Simulation summary

Fe₄GaSb₁₂ [Im3̄] / DFT-r2SCAN / rigidity modulus: 50.3 GPa / modulus of elasticity: 123 GPa / Poisson's ratio ν: 0.22 / crystallographic density D_x: 7.44 g/cm^3 / incompressibility K: 74.0 GPa / elastic anisotropy (universal index): 0.32
SrZn₂GaSn [I4mm] / DFT-r2SCAN / rigidity modulus: 32.4 GPa / modulus of elasticity: 81.6 GPa / Poisson's ratio ν: 0.26 / crystallographic density D_x: 6.10 g/cm^3 / incompressibility K: 56.0 GPa / elastic anisotropy (universal index): 0.06
ThCr2Si2-type RbCo₂Se₂ [I4/mmm] / DFT-r2SCAN / rigidity modulus: 26.4 GPa / modulus of elasticity: 65.1 GPa / Poisson's ratio ν: 0.23 / crystallographic density D_x: 5.46 g/cm^3 / incompressibility K: 40.1 GPa / elastic anisotropy (universal index): 0.17
Mg₂NiO₃ [Immm] / r2SCAN+U / rigidity modulus: 126 GPa / modulus of elasticity: 306 GPa / Poisson's ratio ν: 0.22 / crystallographic density D_x: 4.65 g/cm^3 / incompressibility K: 180 GPa / elastic anisotropy (universal index): 0.02
Sc₆CoZn₅ [Cmmm] / DFT-r2SCAN / rigidity modulus: 51.5 GPa / modulus of elasticity: 128 GPa / Poisson's ratio ν: 0.24 / crystallographic density D_x: 5.03 g/cm^3 / incompressibility K: 83.6 GPa / elastic anisotropy (universal index): 1.0
CaYAuSi₃ [Fmmm] / DFT-r2SCAN / rigidity modulus: 59.4 GPa / modulus of elasticity: 146 GPa / Poisson's ratio ν: 0.23 / crystallographic density D_x: 5.58 g/cm^3 / incompressibility K: 86.3 GPa / elastic anisotropy (universal index): 0.38
La₃Zn₈Al₃ [Immm] / DFT-r2SCAN / rigidity modulus: 39.8 GPa / modulus of elasticity: 101 GPa / Poisson's ratio ν: 0.27 / crystallographic density D_x: 6.13 g/cm^3 / incompressibility K: 72.7 GPa / elastic anisotropy (universal index): 0.92
Rb2Na2IrO4 [P21/c] / DFT-r2SCAN / rigidity modulus: 19.2 GPa / modulus of elasticity: 50.7 GPa / Poisson's ratio ν: 0.32 / crystallographic density D_x: 5.18 g/cm^3 / incompressibility K: 48.1 GPa / elastic anisotropy (universal index): 2.0
Hf₂Ni₂Ir₄B [I4/mmm] / DFT-r2SCAN / rigidity modulus: 111 GPa / modulus of elasticity: 292 GPa / Poisson's ratio ν: 0.31 / crystallographic density D_x: 16.8 g/cm^3 / incompressibility K: 261 GPa / elastic anisotropy (universal index): 0.13
SnTe₅ [P2/m] / r2SCAN+rVV10 / rigidity modulus: 12.2 GPa / modulus of elasticity: 33.1 GPa / Poisson's ratio ν: 0.36 / crystallographic density D_x: 6.51 g/cm^3 / incompressibility K: 38.8 GPa / elastic anisotropy (universal index): 12
C₈H₂₀Cl₄N₂Pb [P2₁/c] / r2SCAN+rVV10 / rigidity modulus: 6.1 GPa / modulus of elasticity: 16.2 GPa / Poisson's ratio ν: 0.33 / crystallographic density D_x: 2.17 g/cm^3 / incompressibility K: 15.6 GPa / elastic anisotropy (universal index): 0.95
NbRuAu [Cmcm] / DFT-r2SCAN / rigidity modulus: 61.6 GPa / modulus of elasticity: 168 GPa / Poisson's ratio ν: 0.36 / crystallographic density D_x: 13.3 g/cm^3 / incompressibility K: 205 GPa / elastic anisotropy (universal index): 1.2
β-MgAgSb / DFT-r2SCAN / rigidity modulus: 17.8 GPa / modulus of elasticity: 48.8 GPa / Poisson's ratio ν: 0.37 / crystallographic density D_x: 6.33 g/cm^3 / incompressibility K: 61.4 GPa / elastic anisotropy (universal index): 2.4 [expt.: MgAgSb (I-4c2): Young's modulus 55 GPa (polycrystal, nanostructure, indentation)]
Ba₂Zn(BO₃)₂ [C2/m] / DFT-r2SCAN / rigidity modulus: 32.0 GPa / modulus of elasticity: 85.3 GPa / Poisson's ratio ν: 0.33 / crystallographic density D_x: 5.47 g/cm^3 / incompressibility K: 69.4 GPa / elastic anisotropy (universal index): 3.9
ordered Hf₀.₂₅Zr₀.₇₅Sb [R3] / DFT-r2SCAN / rigidity modulus: 61.3 GPa / modulus of elasticity: 155 GPa / Poisson's ratio ν: 0.27 / crystallographic density D_x: 8.61 g/cm^3 / incompressibility K: 112 GPa / elastic anisotropy (universal index): 0.24
Ti2NbGa3 [Cmmm] / DFT-r2SCAN / rigidity modulus: 75.4 GPa / modulus of elasticity: 191 GPa / Poisson's ratio ν: 0.27 / crystallographic density D_x: 7.02 g/cm^3 / incompressibility K: 139 GPa / elastic anisotropy (universal index): 1.2
Sm₃Co₆Sn₅ [Immm] / DFT-r2SCAN / rigidity modulus: 53.4 GPa / modulus of elasticity: 134 GPa / Poisson's ratio ν: 0.26 / crystallographic density D_x: 8.68 g/cm^3 / incompressibility K: 90.7 GPa / elastic anisotropy (universal index): 0.28
Ba₃Pd₄Ga₄ [I4̄3m] / DFT-r2SCAN / rigidity modulus: 23.2 GPa / modulus of elasticity: 62.3 GPa / Poisson's ratio ν: 0.34 / crystallographic density D_x: 7.14 g/cm^3 / incompressibility K: 66.9 GPa / elastic anisotropy (universal index): 0.00
La₅MgAg₄ [P4/mmm] / DFT-r2SCAN / rigidity modulus: 16.7 GPa / modulus of elasticity: 45.0 GPa / Poisson's ratio ν: 0.35 / crystallographic density D_x: 6.71 g/cm^3 / incompressibility K: 48.5 GPa / elastic anisotropy (universal index): 1.2
Y₆SeO₁₂ [R3̄] / DFT-r2SCAN / rigidity modulus: 74.2 GPa / modulus of elasticity: 192 GPa / Poisson's ratio ν: 0.29 / crystallographic density D_x: 5.33 g/cm^3 / incompressibility K: 156 GPa / elastic anisotropy (universal index): 0.07
La₃Au₉In₂ [Immm] / DFT-r2SCAN / rigidity modulus: 16.3 GPa / modulus of elasticity: 46.4 GPa / Poisson's ratio ν: 0.42 / crystallographic density D_x: 12.8 g/cm^3 / incompressibility K: 98.7 GPa / elastic anisotropy (universal index): 2.2
Ba3BPS7 [Pnma] / r2SCAN+rVV10 / rigidity modulus: 17.8 GPa / modulus of elasticity: 45.9 GPa / Poisson's ratio ν: 0.29 / crystallographic density D_x: 3.67 g/cm^3 / incompressibility K: 36.7 GPa / elastic anisotropy (universal index): 0.45
Cu₂CdSnTe₃Se [Cm] / r2SCAN+rVV10 / rigidity modulus: 20.5 GPa / modulus of elasticity: 54.7 GPa / Poisson's ratio ν: 0.33 / crystallographic density D_x: 6.02 g/cm^3 / incompressibility K: 54.2 GPa / elastic anisotropy (universal index): 0.84
YSc₂Zn₃ [P4/mmm] / DFT-r2SCAN / rigidity modulus: 45.1 GPa / modulus of elasticity: 113 GPa / Poisson's ratio ν: 0.25 / crystallographic density D_x: 5.24 g/cm^3 / incompressibility K: 76.2 GPa / elastic anisotropy (universal index): 1.0
Ni5Ge2 [P63cm] / DFT-r2SCAN / rigidity modulus: 49.1 GPa / modulus of elasticity: 136 GPa / Poisson's ratio ν: 0.38 / crystallographic density D_x: 9.06 g/cm^3 / incompressibility K: 196 GPa / elastic anisotropy (universal index): 0.42
LiVO₂(IO₃)₂ [P2₁/c] / DFT-r2SCAN / rigidity modulus: 33.2 GPa / modulus of elasticity: 80.1 GPa / Poisson's ratio ν: 0.20 / crystallographic density D_x: 4.67 g/cm^3 / incompressibility K: 41.4 GPa / elastic anisotropy (universal index): 0.72
Mg₂Pt₃Ge [R3̄m] / DFT-r2SCAN / rigidity modulus: 65.1 GPa / modulus of elasticity: 172 GPa / Poisson's ratio ν: 0.32 / crystallographic density D_x: 11.8 g/cm^3 / incompressibility K: 158 GPa / elastic anisotropy (universal index): 0.95
CuMg(SeO₃)₂ [C2/m] / DFT-r2SCAN / rigidity modulus: 28.9 GPa / modulus of elasticity: 74.5 GPa / Poisson's ratio ν: 0.29 / crystallographic density D_x: 4.18 g/cm^3 / incompressibility K: 44.8 GPa / elastic anisotropy (universal index): 3.2
Y₂RhIrGa₂ [Pmc2₁] / DFT-r2SCAN / rigidity modulus: 40.6 GPa / modulus of elasticity: 110 GPa / Poisson's ratio ν: 0.35 / crystallographic density D_x: 8.93 g/cm^3 / incompressibility K: 121 GPa / elastic anisotropy (universal index): 0.39
YPtAs [P6₃/mmc] / DFT-r2SCAN / rigidity modulus: 49.1 GPa / modulus of elasticity: 130 GPa / Poisson's ratio ν: 0.32 / crystallographic density D_x: 9.84 g/cm^3 / incompressibility K: 114 GPa / elastic anisotropy (universal index): 0.33
Y₄PdPt₂ [R3̄m] / DFT-r2SCAN / rigidity modulus: 29.5 GPa / modulus of elasticity: 79.9 GPa / Poisson's ratio ν: 0.35 / crystallographic density D_x: 8.53 g/cm^3 / incompressibility K: 91.4 GPa / elastic anisotropy (universal index): 0.33
dolomite-type BaSn(BO₃)₂ / DFT-r2SCAN / rigidity modulus: 43.0 GPa / modulus of elasticity: 114 GPa / Poisson's ratio ν: 0.32 / crystallographic density D_x: 4.80 g/cm^3 / incompressibility K: 97.7 GPa / elastic anisotropy (universal index): 2.5